Calculated properties

crystal & space group & system & theory & remark & result & observed \\
\hline
KAsF6 & C2/m & - & HSE & - & volume 16.3 Å³ per atom & KAsF6 (R-3): volume = 14.17 Å³/atom (291 K, diffraction) \\
cubic Ag$_{3}$AsSe$_{4}$ & P-43m & arsenic-site germanium, site fraction 1/4 & HSE & doubtful: it includes the strain energy of another functional's geometry & substitution energy -0.56 eV & - \\
tetragonal Sr$_{2}$Ba$_{2}$Sb$_{2}$O & I4/mmm & - & r²SCAN & - & lattice constant a 5.089 Å; lattice constant c 18.01 Å & - \\
LiLuNiGe & F-43m & Mg substituting for Li, 1 in 8 & DFT-LDA & doubtful & net spin moment of the cell 0.000 μB; largest spin moment on one atom 0.000 μB & - \\
orthorhombic ordered InP$_{0.4}$As$_{0.6}$ & F222 & arsenic-site selenium (site 2 of 2), site fraction 1/9 & r²SCAN & - & theoretical widest gap near the Fermi level 0.366 eV; theoretical gap between filled and empty levels 0.000 eV & InP0.4As0.6 (alloy, F-43m): band gap = 0.79 eV (film, 77 K, photoluminescence) \\
α-quartz SiO2 & P3221 & Cd substituting for Si, 1 in 18 & B1WC & - & theoretical widest gap near the Fermi level 5.163 eV; theoretical gap between filled and empty levels 1.143 eV; net spin moment of the cell 2 μB; largest spin moment on one atom 0.452 μB & undoped SiO2 (quartz, P3121): band gap = 9.0 eV (approximate) \\
trigonal AgYSe$_{2}$ & P-3m1 & (11-20) face, 16.1 Å thick & mBEEF & - & theoretical band gap 1.90 eV & - \\
tetragonal Pt$_{4}$Ta & I4/m & (0 0 1) face, 11.7 Å thick & r²SCAN+SOC & doubtful: it includes the strain energy of another functional's geometry & surface energy 2.33 J/m² & - \\
monoclinic FeSrO$_{2}$Cl & C2/m & - & r²SCAN & not the ground state & volume 18.1 Å³ per atom & - \\
trigonal NiCo$_{2}$Te$_{6}$ & P-31m & sheet, 1L nanosheet & DFT-LDA & doubtful: the k-mesh, or the interpolation on it, may be too coarse & density of states within about 0.2 eV of the Fermi level 0.428 states/eV per atom & - \\
rhombohedral Al$_{4}$Ga$_{2}$As$_{5}$Sb & R3 & gallium-site zinc (next to 4 As), site fraction 1/8 & DFT-LDA & - & theoretical widest gap near the Fermi level 0.645 eV; theoretical gap between filled and empty levels 0.000 eV & - \\
orthorhombic HfSc$_{4}$N$_{5}$ & Immm & (0 1 0) face, 6.7 Å thick & GGA-PBEsol & - & density of states within about 0.2 eV of the Fermi level 0.170 states/eV per atom & - \\
monoclinic Zn$_{2}$CdBeS$_{4}$ & Cm & sulfur-site selenium (site 1 of 8), site fraction 1/16 & HSE & doubtful: it includes the strain energy of another functional's geometry & substitution energy 0.26 eV & - \\
Co5NiAl6 & P2/m & - & EAM (force field) & - & volume 13.1 Å³ per atom & - \\
trigonal Sn$_{4}$Cu$_{3}$Au & P-3m1 & (10-10) face, 7.2 Å thick & r²SCAN & - & surface energy 0.82 J/m² & - \\
tetragonal BiAu$_{2}$Pd$_{2}$ & P4/mbm & (1 0 0) face, 7.2 Å thick & r²SCAN+SOC & doubtful: it includes the strain energy of another functional's geometry & surface energy 0.76 J/m² & - \\
Co3Al2B2 & Cmmm & (100) surface, 4.4 Å film & GGA-PBEsol & - & mean distance to the nearest neighbour 2.090 Å; shortest distance between two atoms 1.785 Å & - \\
rhombohedral ZnRhSr$_{2}$ & R3m & - & r²SCAN+D3(BJ) & - & formation energy -0.34 eV per atom & - \\
Ag2Cu7 & C2/m & (100) surface, 10.4 Å film & r²SCAN & - & mean distance to the nearest neighbour 2.519 Å; distance between the film's outermost nuclei 8.570 Å; shortest distance between two atoms 2.448 Å & - \\
SrAg2GeS4 & I222 & (001) surface, 3.8 Å film & GGA-PBEsol & - & ionization potential 5.67 eV & - \\
triclinic ZrS$_{2}$Br$_{2}$ & P-1 & sheet, 4 layers thick & HISS & doubtful: the cell may not be fully relaxed & ionization potential 7.03 eV & - \\
cubic CaRbH$_{3}$ & Pm-3m & - & HSEsol & - & mean electron effective mass 0.47 electron masses & - \\
Sn$_{2}$CdO$_{2}$Br$_{2}$ & - & sheet & LAK & - & electron affinity 3.11 eV & - \\
hexagonal Co$_{3}$RuNb$_{2}$ & P6$_{3}$/mmc & (10-10) face, 4.1 Å thick & HSE & doubtful: it includes the strain energy of another functional's geometry & surface energy 2.27 J/m² & - \\